DFT results

With HSE06, we obtain for Cs2Sr2AsSb in P4mm a calculated widest gap near the Fermi level of 1.802 eV and a calculated gap between filled and empty levels of 1.802 eV.
Calculations on the (100) surface of K5H4F in Immm (film thickness 3.9 Å) with LDA (remark: doubtful: it includes the strain energy of another functional's geometry) yield a surface energy of 0.34 J/m².
Calculations on Au4InSnSb2 in Fmmm with r²SCAN+SOC yield a density of states within about 0.4 eV of the Fermi level of 0.415 states/eV per atom.
Calculations on the (100) surface of MnFeSn4 in I422 (6.5 Å film) with PET-OMat-S (machine-learned potential) yield a surface energy of 0.83 J/m².
With r2SCAN, we obtain for a sheet of CoPtSe4 a work function of 5.79 eV.
Calculations on the (110) surface of RuFeP4 in P2/m (film thickness 4.9 Å) with PBEsol yield a surface energy of 1.02 J/m².
With rSCAN, we obtain for Na2SnGeF4Br2 in Pm a mean electron effective mass of 0.79 electron masses.
With r2SCAN, we obtain for the (11-20) surface of BaPd2Ge in P63/mmc (4.4 Å film) a mean distance to the nearest neighbour of 2.661 Å, a distance between the film's outermost nuclei of 2.340 Å and a shortest distance between two atoms of 2.432 Å.
Calculations on W substituting for Cu in Cu3Sn in P6_3/mmc (sublattice concentration 1/18) with HSE12s yield a density of states within about 0.4 eV of the Fermi level of 0.275 states/eV per atom.
With OFR2, we obtain for Ti substituting for Hf in Hf2NbPd9 in P4/mmm (sublattice concentration 1/4) a density of states within about 0.4 eV of the Fermi level of 0.667 states/eV per atom, a spin polarisation near the Fermi level of 31.95 %, a net spin moment of the cell of 2.151 μB and a largest spin moment on one atom of 0.678 μB.
With r2SCAN, we obtain for Br substituting for Te in NiAs-type PdTe (sublattice concentration 1/24) a lattice constant a of 4.177 Å, a lattice constant c of 5.749 Å, a mean distance from the doped site to its 6 nearest neighbours of 2.885 Å and a change in volume per atom of -0.050 %.
Calculations on Ga substituting for Si (site 1 of 3) in ZrTi2Pt3Si3 in P3m1 (1 in 12) with LDA (remark: doubtful: it includes the strain energy of another functional's geometry) yield a substitution energy of 0.97 eV.
With r2SCAN, we obtain for AgCu9 in P4/mmm a density of states within about 0.2 eV of the Fermi level of 0.285 states/eV per atom.
Calculations on As2S3 in C2/m with PET-OMat-S+D3(BJ) (machine-learned potential) yield a volume of 20.8 Å³ per atom. Measurements on As2S3 (P21/c) find a volume of 23.38 Å³/atom (diffraction).
Calculations on CuAl5 in P4/mmm with PBEsol yield a density of states within about 0.4 eV of the Fermi level of 0.347 states/eV per atom.
Calculations on Ir3Si in I4/mcm with LDA (VWN) yield a density of states within about 0.4 eV of the Fermi level of 0.610 states/eV per atom.